First-principles data

At the r²SCAN level, Y3AuAl3Ge2(10-10) surface [P-62m] (12.1-Å-thick slab) shows an electron work function of 2.87 eV.

At the HSE level, a tin-for-lead substitution in YCuPbS3 [Pnma] (1-in-8 replacement) shows a calculated largest Eg near the Fermi energy of 2.445 eV and a calculated energy gap between occupied and unoccupied states of 2.445 eV.

According to HSE, Li2MgZnN2(11-20) surface [R3m] (8.7-Å-thick slab) has a calculated bandgap of 1.95 eV.

According to GGA-PBEsol, the (101) surface of RuNi2Al3 [P4/mmm] (11.2 Å film) has a mean density of states in a window of roughly ±0.2 eV centred on EF of 0.567 states/eV per atom.

According to r²SCAN, MnPd10(001) surface [C2/m] (11.8-Å-thick slab) (remark: doubtful) has a specific surface energy of 1.83 J m⁻².

At the HISS level, Mg2PbS3(11-20) surface [P-3m1] (3.8-Å-thick slab) shows a CBM depth below vacuum of 2.68 eV.

According to GGA-PBEsol, Pb4HgSe5 [C2/m] has a formation energy per atom of -0.44 eV per atom.

According to HSE12s, an antimony-for-lead substitution (9-fold site) in Sr5Pb3F [Fmmm] (1-in-12 replacement) has a mean density of states in a window of roughly ±0.4 eV centred on EF of 0.450 states/eV per atom.

According to SevenNet-0+D3(BJ) (machine-learned potential), Bi2OSF2(110) surface [Pmc2_1] (10.3-Å-thick slab) has a specific surface energy of 0.56 J m⁻².

At the TM level, Sc2Ir6B [Fm-3m] shows a volume of 14.2 Å^3/atom.

At the GGA-PBEsol level, Ca2ZnGa6(110) surface [C2/m] (15.1-Å-thick slab) shows an electron work function of 3.33 eV.

According to HSE, an indium-for-silver substitution in DyAgCu4 [F-43m] (1-in-4 replacement) (remark: doubtful: the cells may be in different spin or electronic states, so their differences needn't come from the stated change) has a mean density of states in a window of roughly ±0.4 eV centred on EF of 0.365 states/eV per atom, a spin polarization ratio near the Fermi energy of -3.55 %, a total spin magnetic moment of the cell of 20.41 μB and a highest spin moment of any atom of 5.046 μB.

According to r²SCAN, an arsenic-for-germanium substitution (site 1 of 3) in Sn3Ge3Si10 [Cm] (1-in-6 replacement) has a lattice parameter a of 14.93 Å, a lattice parameter b of 4.040 Å, a c of 13.78 Å, a mean dopant–neighbour distance over the 4 closest atoms of 2.533 Å and a lattice volume change on a per-atom basis of 0.043 %.

According to r²SCAN, a nitrogen-for-phosphorus substitution in a sheet of CrPO5 (1-in-4 replacement) has a CBM depth below vacuum of 5.72 eV.

At the GGA-PBEsol level, Au2InSn [R3m] shows a bulk modulus B0 of 73 GPa.

At the HSE06+D3(BJ) level, a neutral silicon-site vacancy in Ge3SiC4 [P-6m2] (calculated in a cell of 32 atoms) (remark: doubtful) shows a calculated largest Eg near the Fermi energy of 0.837 eV.

According to DFT-LDA, a chromium-for-zinc substitution (4-fold site) in Zn2Mo3O8 [P6_3mc] (1-in-4 replacement) (remark: doubtful: it includes the strain energy of another functional's geometry) has an energy of substitution of 0.83 eV.

According to r2SCAN+D3(BJ), a cadmium-for-indium substitution (site 1 of 5) in In5Ga3Te2Se6 [P1] (1-in-10 replacement) has an energy of substitution of 0.88 eV.

According to MN12-SX, GeCu2O4 [Fddd] (remark: not the ground state) has a calculated largest Eg near the Fermi energy of 2.830 eV, a calculated energy gap between occupied and unoccupied states of 2.830 eV and a highest spin moment of any atom of 0.749 μB. As measured, GeCu2O4 (I41/amd) has an ordered moment of 0.89 μB (for Cu, 2 K, neutron powder diffraction).

According to HSE, Pb2SSe [I4_1/amd] has a calculated bandgap of 0.80 eV. Experimentally, PbS0.5Se0.5 (alloy, Fm-3m) has a band gap of 0.33 eV (300 K).

According to rSCAN, a hydrogen-for-oxygen substitution in corundum-type V2O3 (dopant: H, 16.7%) has a spin polarization ratio near the Fermi energy of 96.79 %, a total spin magnetic moment of the cell of 9 μB and a highest spin moment of any atom of 2.145 μB.

At the HSE level, Ir2CoPt(11-20) surface [R3m] (8.1-Å-thick slab) (remark: doubtful: it includes the strain energy of another functional's geometry) shows a specific surface energy of 2.60 J m⁻².

According to PET-OMat-S (machine-learned potential), TaRhCoZn [I-4m2] (remark: without LO-TO splitting) has a top zone-centre optical mode of 209 cm^-1.

According to HSE, SrCaAg(001) surface [C2/m] (14.5-Å-thick slab) (remark: doubtful: it includes the strain energy of another functional's geometry) has a specific surface energy of 0.53 J m⁻².